DFT results

CoPt$_{8}$ (I4/mmm, no. 139), (100) surface, 8.2-Å-thick slab by HSE06 hybrid DFT -> net magnetic moment 0.68 μB/atom
UCuGe (P-6m2) by DFT (PBEsol) -> net magnetic moment 0.86 μB/atom
Mn$_{3}$Al$_{2}$B$_{2}$ (Cmmm, no. 65) by mTASK -> net magnetic moment 1.19 μB/atom
CoNi5 (P4/mmm) by PBEsol+SOC -> net magnetic moment 0.80 μB/atom
Ni4ZnO5 (C2/m) by HSE06 hybrid DFT (remark: not the ground state) -> net magnetic moment 0.80 μB/atom
PuOI (P4/nmm) by sX-LDA -> net magnetic moment 1.67 μB/atom
HfTaMn$_{2}$ (P4/mmm, no. 123), (110) surface, 8.7-Å-thick slab by HSE06 hybrid DFT -> net magnetic moment 0.64 μB/atom
ScHfCo2 (P4/mmm), (110) surface, 8.8 Å film by HSE06 hybrid DFT -> net magnetic moment 0.31 μB/atom
KSr$_{2}$RuO$_{5}$ (Immm, no. 71), (100) surface, 7.7-Å-thick slab by HSE06 hybrid DFT (remark: not the ground state) -> net magnetic moment 0.33 μB/atom
Hf2VPtSe6Te2 (Pm) by r2SCAN+D3(BJ) -> net magnetic moment 0.12 μB/atom
Cs4CdFeF8 (Cmmm) by PBEsol+U -> net magnetic moment 0.29 μB/atom
Ta$_{3}$Mo$_{2}$Fe (P4/mmm, no. 123) by HSE06 hybrid DFT -> net magnetic moment 0.19 μB/atom
FePt$_{2}$ (I4/mmm, no. 139), (001) surface, 5.7-Å-thick slab by DFT-LDA -> net magnetic moment 1.29 μB/atom
Fe$_{2}$Ir (C2/m, no. 12), (100) surface, 8.3-Å-thick slab by BEEF-vdW -> net magnetic moment 2.11 μB/atom
Nb$_{4}$MnFe$_{3}$ (Im$\bar{3}$m, no. 229) by HSE06 hybrid DFT -> net magnetic moment 0.62 μB/atom
YRuCo2Ga4 (R-3m), (10-10) surface, 3.5 Å film by HSE06 hybrid DFT -> net magnetic moment 0.43 μB/atom
Ca2FeMoO6 (P21/c) by HSE06 hybrid DFT (remark: doubtful) -> net magnetic moment 0.40 μB/atom; vs experiment: net moment 0.36 μB/atom (give or take 0.1, with Fe on 4% of the Mo sites, at 5 K, by SQUID magnetometry, on a polycrystal)
VMn$_{2}$Ga (Fm$\bar{3}$m, no. 225), (110) surface, 8.1-Å-thick slab by r2SCAN meta-GGA (remark: doubtful) -> net magnetic moment 1.20 μB/atom
RuNi8 (I4/mmm), (100) surface, 11.2 Å film by HSE06 hybrid DFT -> net magnetic moment 1.03 μB/atom
antifluorite K$_{2}$ReBr$_{6}$ by DFT-LDA (remark: not the ground state) -> net magnetic moment 0.33 μB/atom
Ca$_{2}$CoO$_{3}$ (Immm, no. 71) by r2SCAN meta-GGA -> net magnetic moment 0.17 μB/atom
ScFe$_{4}$Si$_{2}$ (P4$_{2}$/mnm, no. 136), (001) surface, 9.3-Å-thick slab by HISS -> net magnetic moment 1.57 μB/atom
Zr$_{2}$CrZn (P4/mmm, no. 123), (110) surface, 6.9-Å-thick slab by r2SCAN+rVV10 -> net magnetic moment 0.48 μB/atom
IrCo$_{2}$ (C2/m, no. 12), (001) surface, 17.5-Å-thick slab by GAM -> net magnetic moment 1.52 μB/atom